r2SCAN run on CrSe in I4/mmm, No. 139 finished: maximum local magnetic moment = 3.13 μ_B, saturation magnetization = 0.00 T, E(lowest non-FM order) − E(FM) = -484 meV per magnetic atom; vs experiment: CrSe (P63/mmc): ordered moment 2.9 μB (powder, for Cr, in the basal plane, neutron diffraction)
r2SCAN run on Co6B in Cmcm finished: mass per unit volume = 8.59 g/cm³, energy above the convex hull of competing phases = 20 meV atom⁻¹, cohesive energy = 5.00 eV per atom, density of states at the Fermi level = 0.76 per eV per atom
r2SCAN+rVV10 run on SnIrO4 in I41md, No. 109 (remark: the magnetic order is undecided) finished: maximum local magnetic moment = 0.46 μ_B, saturation magnetization = 0.17 T, magnitude of the spin polarization at the Fermi level = 54 %, E(lowest non-FM order) − E(FM) = 2 meV per magnetic atom
r2SCAN run on CuGa3O5 in P-6m2, no spin finished: calculated band gap Eg = 0.92 eV
r2SCAN run on Ti3BeO in Cmcm, No. 63 finished: B0 = 166 GPa
r2SCAN run on Ti4RuGe in Pm, No. 6 finished: maximum local magnetic moment = 0.62 μ_B, saturation magnetization = 0.00 T, magnitude of the spin polarization at the Fermi level = 0.00 %, E(lowest non-FM order) − E(FM) = -22 meV per magnetic atom
r2SCAN run on CaBi(PO4)Cl2 in P-1, No. 2 finished: V/N = 18.9 Å³/atom
r2SCAN+U run on Fe4Mo2O9 in P-1, No. 2 (remark: the magnetic order is undecided) finished: maximum local magnetic moment = 3.92 μ_B, saturation magnetization = 0.00 T, E(lowest non-FM order) − E(FM) = -253 meV per magnetic atom